Calculations on an isolated sheet of ordered InTe0.5Se0.5 in P-3m1 (1 layer) with HSE12s yield a theoretical Eg of 1.93 eV.

With DFT-PBEsol, we obtain for ordered Ba0.5Sr0.5Mg2 in F-43m a density of states N(E) averaged over approximately EF ± 0.4 eV of 0.816 states/eV per atom.

With DFT-r2SCAN, we obtain for B3 beryllium telluride a Hill shear modulus of 42.69 GPa, a Young's modulus (Voigt–Reuss–Hill average) of 103.3 GPa, an elastic tensor component C11 of 101.3 GPa, an elastic tensor component C12 of 38.29 GPa, an elastic tensor component C44 of 52.32 GPa and a ν_VRH of 0.210. Experiment gives BeTe (F-43m) a C11 of 89 GPa (film, Raman frequencies of folded acoustic phonons).

With DFT-r2SCAN, we obtain for the (11-20) SrLaCu2Sb2 surface in P-3m1 (4.4 Å film) an electron work function of 3.17 eV.

Calculations on the (11-20) AuIn2SnBi surface in P3m1 (4.5 Å film) with TM (remark: doubtful) yield an electron work function of 4.04 eV.

Calculations on a Zn-on-In substitution (site 2 of 5) in In5AlAs4Sb2 in P3m1 (1 in 15) with DFT-PBEsol yield a theoretical highest occupied to lowest unoccupied eigenvalue gap of 0.000 eV.

Calculations on a Ge-on-Sn substitution in Ta2SnO6 in C2/c (1 in 4) with DFT-HSE06 (remark: doubtful: the cells may differ in a second way, such as a distortion that only some of them made, so their differences needn't come from the stated change) yield an average distance from the dopant site to its 4 nearest neighbors of 2.141 angstrom.

Calculations on the (10-10) Sc2Fe3Al surface in P6_3/mmc (12.9 Å film) with DFT-r2SCAN yield a net magnetic moment μ of 0.91 μB per atom.